First-principles data

With DFT-r2SCAN, we obtain for ordered Si$_{0.5}$Ge$_{0.5}$ (space group No. 44) (-0.8% biaxial strain in the (001) plane) (remark: without LO-TO splitting) a highest zone-center phonon of 476 cm-1. In experiments on Si0.5Ge0.5 (diamond-type random alloy, Fd-3m), the highest zone-centre phonon is 490 cm⁻¹ (film, 300 K, Raman scattering).
Calculations on Cs2KRbAu4Se4 (space group Imm2) with DFT-PBEsol yield a formation energy of -0.69 eV/atom.